crystal  space group  observed  method  remark  result
Fe2MoO4 (molybdenum ferrite)  Imm2, No. 44  -  r²SCAN  -  calculated density 5.86 g/cc; energy above the convex hull of competing phases 81 meV per atom; crystal binding energy relative to isolated atoms 5.40 eV atom⁻¹
ferruccite (sodium borofluoride)  -  volume 12.11 Å³/atom (diffraction)  r²SCAN  -  cell volume per atom 12 Å^3/atom
Mn5Li11SbO18  Fdd2, No. 43  -  r²SCAN+U  the magnetic order is undecided  maximum on-site magnetic moment 2.62 Bohr magnetons; saturation magnetization 0.57 T
AlGdF6  R-3, No. 148  -  r²SCAN  -  calculated density 4.19 g/cc; energy above the convex hull of competing phases 61 meV per atom; crystal binding energy relative to isolated atoms 5.69 eV atom⁻¹